When the Co_i (q = 0) defect in rhombohedral MoCoNi3Si7 in R3m, No. 160 (36 atoms/cell) is calculated with LDA, the density of states N(E) averaged over approximately E_F ± 0.4 eV is 0.408 states/eV per atom.
We ran PET-MAD-S 1.6 (machine-learned potential) on the V_Sn (q = 0) defect in antiperovskite Ca3SnO (35-site supercell, all Δμ = 0 relative to the elemental phases) and found that its ΔE_f is 4.04 eV.
When a neutral N interstitial in half-Heusler YNiBi in F-43m (24-atom cell, from the pure elements) is calculated with PBE (remark: doubtful: it includes the strain energy of another functional's geometry), the ΔE_f is 1.56 eV.
When marcasite-type CuSe2 is calculated with PBE, the density of states N(E) averaged over approximately E_F ± 0.4 eV is 0.457 states/eV per atom.
When a (100) slab of rutile (TiO2) (6.9 Å thick) is calculated with PBE, the ionization energy is 7.77 eV. When TiO2 (P42/mnm) is measured, the ionisation energy is 7.57 eV (single crystal, (001) face, UPS work function plus XPS valence-band edge).
We ran HSE06@PBE on the (11-20) surface of K2PtC2 in P-3m1 (5.1 Å film) and found that its calculated band gap is 1.38 eV.
We ran PBE on orthorhombic ZrSi2(001) surface in Cmcm, No. 63 (9.2 Å thick) and found that its avg. NN distance r_NN is 2.539 Å, its height difference between the highest and lowest nuclei in the film is 7.604 Å and its minimum atomic pair distance r_min is 2.370 Å.
When the Ga_C defect in tetragonal MoCSi in I4mm, No. 107 (1 of 9 replaced) is calculated with r²SCAN, the lattice parameter a is 2.984 Å, the cell parameter along the c axis is 8.688 Å, the ⟨d_NN⟩ (dopant site, 4-fold coordination) is 2.578 Å and the change in average atomic volume is 2.729 %.
When monoclinic IrTe2 in C2/m, No. 12 (+0.75% biaxial strain in the (11-20) plane) is calculated with r2SCAN+rVV10, the density of states N(E) averaged over approximately E_F ± 0.4 eV is 0.509 states/eV per atom.
We ran AM05 on rhombohedral BiFeO3 in R3c, No. 161 and found that its largest atomic spin magnetic moment is 3.635 μ_B. In the lab, it shows an ordered moment of 3.75 μB (R3c, for Fe).
We ran WC on rock-salt PbTe(110) surface in Fm-3m, No. 225 (9.3 Å thick) (remark: doubtful: it includes the strain energy of another functional's geometry) and found that its specific surface energy is 0.32 J/m².
When trigonal InGa2As3(11-20) surface in P3m1, No. 156 (4.2 Å thick) is calculated with PBE, the avg. NN distance r_NN is 2.477 Å, the height difference between the highest and lowest nuclei in the film is 2.866 Å and the minimum atomic pair distance r_min is 2.440 Å.
When the (110) surface of chalcopyrite CuAlS2 in I-42d (9.4 Å film) is calculated with PBE, the ionization energy is 5.55 eV.
When ScHf2C3 in P-3m1 is calculated with PBEsol, the volume per atom is 12.3 Å³/atom.
We ran PBEsol on the Ti_i (q = 0) defect in rhombohedral Ag2Ti3TeP6O24 in R3, No. 146 (36 atoms/cell) and found that its calculated maximum gap around the Fermi energy is 2.121 eV and its calculated gap between the highest occupied and lowest unoccupied levels is 0.000 eV.
We ran LAK on a sheet of InSb3Se3Te3 (remark: doubtful) and found that its ionization energy is 5.33 eV.